When TaNbN [P31m, No. 157] is calculated with PBE, the unit cell dimension a is 5.314 angstrom and the c is 4.973 angstrom.

We ran PBEsol on MgAg6Cl8 [I4/mmm] and found that its unit cell dimension a is 7.672 angstrom and its c is 10.85 angstrom.

We ran PBEsol on Ni₄Co₃Pt [P4/mmm, No. 123] and found that its unit cell dimension a is 2.523 angstrom and its c is 13.97 angstrom.

We ran PBE on a molybdenum-on-tantalum substitution (Mo(Ta)) in Li₂TaNbO₆ [R3, No. 146] (1 in 4) and found that its unit cell dimension a is 5.182 angstrom, its c is 13.94 angstrom, its average bond length at the dopant site (6 nearest neighbors) is 1.983 angstrom and its per-atom volume change ΔV/V_0 is -0.397 %.

We ran PBEsol on a palladium-on-ruthenium substitution (Pd(Ru)) in orthorhombic RuB₂ (1 in 16) and found that its unit cell dimension a is 2.855 angstrom, its length of lattice vector b is 4.632 angstrom, its c is 4.028 angstrom, its average bond length at the dopant site (8 nearest neighbors) is 2.224 angstrom and its per-atom volume change ΔV/V_0 is 0.457 %.

When PtCuAl₄ [I422, No. 97] is calculated with PBEsol, the unit cell dimension a is 6.096 angstrom and the c is 4.946 angstrom.

We ran PBEsol on Zn substituting for Ga (site 1 of 2) in Ga3AlP4 [P-4m2] (8.33% Zn) and found that its unit cell dimension a is 3.837 angstrom, its c is 10.94 angstrom, its average bond length at the dopant site (4 nearest neighbors) is 2.339 angstrom and its per-atom volume change ΔV/V_0 is -0.241 %.

We ran PBEsol on MoAs₂ [I4/mmm, No. 139] and found that its unit cell dimension a is 3.353 angstrom, its c is 8.408 angstrom, its density is 8.636 g cm⁻³, its ⟨d_NN⟩ is 2.736 angstrom and its shortest interatomic distance is 2.736 angstrom.

We ran PBE on a (11-20) film of Li3InGa (about 9 Å thick) and found that its unit cell dimension a is 5.444 angstrom, its length of lattice vector b is 7.941 angstrom, its ⟨d_NN⟩ is 2.733 angstrom and its distance between the outermost atomic planes is 7.543 angstrom.

We ran PBE on a nanosheet of ZnSiCl₆ and found that its unit cell dimension a is 6.106 angstrom, its ⟨d_NN⟩ is 2.269 angstrom, its distance between the outermost atomic planes is 2.628 angstrom and its average distance d_avg from Si to the 6 nearest atoms is 2.240 angstrom.

When an antimony-on-tellurium substitution (Sb(Te)) in Cd₃SeTe₂ [Imm2, No. 44] (10% Sb) is calculated with PBEsol, the unit cell dimension a is 4.470 angstrom, the length of lattice vector b is 13.49 angstrom, the c is 6.369 angstrom, the average bond length at the dopant site (4 nearest neighbors) is 2.734 angstrom and the per-atom volume change ΔV/V_0 is -0.301 %.

We ran PBE+D3(BJ) on MoSSe [P3m1, No. 156] and found that its unit cell dimension a is 3.212 angstrom and its c is 24.82 angstrom. As measured, MoSSe (P3m1) has a = 3.25 Å (film, 1 layer, 13 K, STM height profile).

We ran PBE on InAlAsSb [R3m, No. 160] and found that its unit cell dimension a is 4.396 angstrom and its c is 21.41 angstrom.

We ran PBE on As substituting for Si (next to 2 Ni, 3 Si and 4 Ti) in Ti3NiSi4 [Pm] (6.25% As) and found that its unit cell dimension a is 5.021 angstrom, its length of lattice vector b is 4.027 angstrom, its c is 5.812 angstrom, its average bond length at the dopant site (9 nearest neighbors) is 2.641 angstrom and its per-atom volume change ΔV/V_0 is -0.170 %.

When a rubidium-on-calcium substitution (Rb(Ca)) (site 1 of 2) in Ca₂ZnGe₃H₂ [Pm, No. 6] (1 in 8) is calculated with PBE, the unit cell dimension a is 4.986 angstrom, the length of lattice vector b is 4.090 angstrom, the c is 7.284 angstrom, the average bond length at the dopant site (3 nearest neighbors) is 2.661 angstrom and the per-atom volume change ΔV/V_0 is 3.904 %.

When a nitrogen-on-oxygen substitution (N(O)) (next to 1 Al and 2 Ga) in GaAlO₃ [P2₁, No. 4] (5.56% N) is calculated with PBEsol, the unit cell dimension a is 5.656 angstrom, the length of lattice vector b is 5.040 angstrom, the c is 5.666 angstrom, the average bond length at the dopant site (3 nearest neighbors) is 1.888 angstrom and the per-atom volume change ΔV/V_0 is 1.113 %.

When ordered Hf₀.₅Zr₀.₅N [R-3m, No. 166] is calculated with r2SCAN, the unit cell dimension a is 3.209 angstrom and the c is 15.86 angstrom.

When GeSc₂SeTe₃ [Imm2, No. 44] is calculated with PBE, the unit cell dimension a is 5.812 angstrom, the length of lattice vector b is 5.890 angstrom, the c is 11.50 angstrom, the density is 5.267 g cm⁻³, the ⟨d_NN⟩ is 2.783 angstrom and the shortest interatomic distance is 2.582 angstrom.

We ran PBE on an iron-on-nickel substitution (Fe(Ni)) in Ru₃Ni [P-6m2, No. 187] (under +1% of biaxial strain in the (0001) plane, 1 in 9) and found that its unit cell dimension a is 2.724 angstrom, its c is 8.345 angstrom, its average bond length at the dopant site (12 nearest neighbors) is 2.662 angstrom and its per-atom volume change ΔV/V_0 is 0.139 %.

When BP [P-6m2, No. 187] is calculated with rev-vdW-DF2, the unit cell dimension a is 3.212 angstrom, the c is 7.200 angstrom, the density is 2.157 g cm⁻³, the ⟨d_NN⟩ is 1.855 angstrom and the average layer-to-layer distance is 3.600 angstrom. In the lab, BP (F-43m) shows a density of 2.9 g/cm³.

When AgIn₃ [P6₃/mmc, No. 194] is calculated with PBEsol, the unit cell dimension a is 8.939 angstrom and the c is 3.010 angstrom.

We ran rev-vdW-DF2 on a bismuth-on-tellurium substitution (Bi(Te)) (site 2 of 3) in ordered MoSe₀.₅Te₁.₅ [P3m1, No. 156] (16.7% Bi) and found that its unit cell dimension a is 3.463 angstrom, its c is 13.91 angstrom, its average bond length at the dopant site (3 nearest neighbors) is 2.960 angstrom and its per-atom volume change ΔV/V_0 is 0.148 %.

We ran PBE on a cadmium-on-gallium substitution (Cd(Ga)) in GaBP₂ [P-4m2, No. 115] (1 in 8) and found that its unit cell dimension a is 3.493 angstrom, its c is 5.267 angstrom, its average bond length at the dopant site (4 nearest neighbors) is 2.442 angstrom and its per-atom volume change ΔV/V_0 is 1.034 %.

When Hg substituting for Al in InAlPAs [Pmm2] (1 in 8) is calculated with r2SCAN, the unit cell dimension a is 4.090 angstrom, the length of lattice vector b is 4.120 angstrom, the c is 5.808 angstrom, the average bond length at the dopant site (4 nearest neighbors) is 2.591 angstrom and the per-atom volume change ΔV/V_0 is 1.306 %.